{"formula": "ordered Mg0.4Zn0.6S0.8Se0.2", "sg": "R3m, #160", "case": "(0001) plane strained biaxially by +3%", "xc": "PBEsol", "electron effective mass [m₀]": 0.17}
{"formula": "Al4Zr2C5", "sg": "R-3m, #166", "case": "(0001) plane strained biaxially by +0.75%", "observed": "unstrained Al4Zr2C5 (R3m): volume 11.86 Å³/atom (diffraction)", "xc": "r2SCAN", "atomic volume [Å³ per atom]": 12}
{"formula": "titanium(II) oxide", "sg": "Pm-3m, #221", "xc": "PBE", "density of states N(E) averaged over approximately EF ± 0.2 eV [states/eV per atom]": 0.865, "arithmetic mean of the Voigt and Reuss shear moduli [GPa]": 49.65, "Hill Young's modulus EH [GPa]": 137.9, "elastic stiffness c11 [GPa]": 282.3, "elastic stiffness c12 [GPa]": 170.1, "elastic stiffness c44 [GPa]": 45.76}
{"formula": "InSeBr", "sg": "Pnma", "xc": "MACE-MPA-0+D3(BJ) (machine-learned potential)", "atomic volume [Å³ per atom]": 31}
{"formula": "InGa3O6", "sg": "R3", "case": "-1.5% uniaxial strain along [0001]", "xc": "PET-OMAD-S (machine-learned potential)", "atomic volume [Å³ per atom]": 10}
{"formula": "MgSnO2", "sg": "P4mm, #99", "xc": "PBE+D3(BJ)", "D_calc [g cm⁻³]": 4.249, "mean distance to the closest neighbouring atom [Å]": 2.057, "a [Å]": 3.864, "average Mg-site bond length (4 nearest neighbors) [Å]": 2.003}
{"formula": "CoPdCuIn", "sg": "F-43m, #216", "xc": "LDA", "D_calc [g cm⁻³]": 10.60, "mean distance to the closest neighbouring atom [Å]": 2.596, "a [Å]": 5.995, "average Pd-site bond length (8 nearest neighbors) [Å]": 2.596}
{"formula": "GeSi2O6", "sg": "C2", "case": "-2.4% uniaxial strain along [001]", "xc": "PBE", "electron effective mass [m₀]": 0.54}
{"formula": "ZrNbFe4", "sg": "F-43m, #216", "xc": "PBE", "atomic volume [Å³ per atom]": 14}
{"formula": "Ga2Al4SbAs5", "sg": "P3m1, #156", "xc": "PBEsol", "bulk modulus B [GPa]": 66}
{"formula": "MnFePd", "sg": "I4mm, #107", "case": "strained +1.2% in shear between [001] and [100]", "xc": "PBE", "mean distance to the closest neighbouring atom [Å]": 2.568, "shortest Pd–neighbor distance in the first coordination shell [Å]": 2.647, "maximum distance from Pd to its first-shell neighbors [Å]": 2.722}
{"formula": "Ni2Al", "sg": "P-3m1, #164", "case": "(11-20) plane strained biaxially by +1%", "xc": "LDA", "atomic volume [Å³ per atom]": 11}